Computed values

Within r2SCAN+D4, rock-salt PbSe (Fm3̄m) is found to have an energy of formation of -0.7 eV/atom. In the lab, PbSe (Fm-3m) shows a formation enthalpy of -99.5 kJ/mol (298.15 K, recalculated from 473-573 K data, electrochemical cell).

Within HSE06+D3, C11b CuHf₂ is found to have a lattice constant a of 3.121 Å and a lattice constant c of 11.105 Å. Measurements on it find a = 3.17, c = 11.133 Å (MoSi2 type).

Within LDA, BaEr₂O₅Zn (Pnma) is found to have an electronic permittivity of 4.60.

beta-FeSe (P4/nmm) was studied in r2SCAN+D4, where its spin moment of Fe equals 3.05 μB.

ilmenite-type CoO₃Ti was studied in vdW-DF-cx, where its energy of formation equals -2.2 eV/atom. When it is measured, the formation enthalpy is -1207.5 kJ/mol, or -2.503 eV/atom (trigonal, 298 K).

Within r2SCAN0, hP12-WB2 (P63/mmc) is found to have an elastic constant C33 of 839 GPa, an elastic constant C44 of 268 GPa and an elastic constant C66 of 269 GPa.

Within optB86b-vdW, orthorhombic Ag2SO4 (Fddd) is found to have a lattice constant a of 5.541 Å, a lattice constant b of 11.119 Å and a lattice constant c of 12.514 Å. When it is measured, a = 5.82 Å (oF56, on the paper's own axes).

Within PBEsol, Cu₂Se₄SnZn (I4̄2m) is found to have a volume of 23 Å³/atom. Measurements on it find a volume of 22.93 Å³/atom (diffraction).

Within r²SCAN, Bi₃ClO₄ (C2/c) is found to have an energy of formation of -1.4 eV/atom.

Within MS2, Ge₃Lu₅ (P6₃/mcm) is found to have a lattice constant a of 8.198 Å and a lattice constant c of 6.114 Å. In the lab, it shows a = 8.24, c = 6.17 Å (hexagonal).

Within PET-OMat (a learned potential that was trained on PBE), at its own relaxed structure and not DFT's, C15 HoPt₂ is found to have a volume of 19 Å³/atom. Experimentally, HoPt2 (Fd-3m) has a volume of 18.23 Å³/atom (diffraction).

B₄Tb (P4/mbm) was studied in HSE06, where its elastic constant C33 equals 461 GPa, its elastic constant C44 equals 119 GPa and its elastic constant C66 equals 142 GPa.

spinel CdFe₂O₄ was studied in revPBE+D3, where its energy of formation equals -1.1 eV/atom. Experiment gives it a formation enthalpy of -1065 kJ/mol (298 K).

Within HSEsol, BaO₅Tm₂Zn (Pnma) is found to have an energy of formation of -3.1 eV/atom.

Within OFR2, Cr₅Se₈Tl (C2/m) is found to have a calculated band gap of 0.4 eV.

LaPd2As2 (I4/mmm) was studied in MS2, where its energy of formation equals -1.0 eV/atom.

Within r2SCAN+rVV10, corrected for spin-orbit coupling, vacancy-ordered double perovskite Cs₂I₆Te is found to have an energy of formation of -0.9 eV/atom.

O₆Sb₂Zn (P4₂/mnm) was studied in r²SCAN, where its energy of formation equals -1.6 eV/atom.

Within r2SCANh, Ag2GeS3 (Cmc21) (on the r2SCAN structure) is found to have a calculated band gap of 1.6 eV. In the lab, it shows a band gap of 2.04 eV (powder, UV-vis diffuse reflectance).

Br₃Cr (R3̄) was studied in r2SCAN+D3 (remark: D3 may have made this false; without LO-TO splitting), where its top optical phonon equals 305 cm-1. In the lab, it shows a highest zone-centre phonon of 278 cm⁻¹ (rhombohedral BiI3 type, single crystal, Raman spectroscopy).

Cs₂Ge₃Te₈Zn (P2₁2₁2₁) was studied in r2SCAN0, where its calculated least direct gap equals 2.14 eV. When it is measured, the band gap is 1.07 eV (orthorhombic).

trigonal Se was studied in PBE+D3, where its electronic permittivity equals 21.3. When Se (P3221) is measured, the electronic permittivity is 8 (in the basal plane, 298 K, crystalline).

orthorhombic N₂SiZn (Pna2₁) was studied in PBEsol, where its lattice constant a equals 5.237 Å, its lattice constant b equals 6.235 Å and its lattice constant c equals 5.024 Å. As measured, N2SiZn (Pna21) has a = 5.246, b = 6.28, c = 5.022 Å (powder XRD, on the paper's own axes).

Na3Si17 (Fd-3m) was studied in vdW-DF-cx, where its lattice constant a equals 14.737 Å. Experimentally, Na3Si17 (Fd-3m) has a = 14.712 Å (clathrate-II, 300 K, synchrotron powder XRD).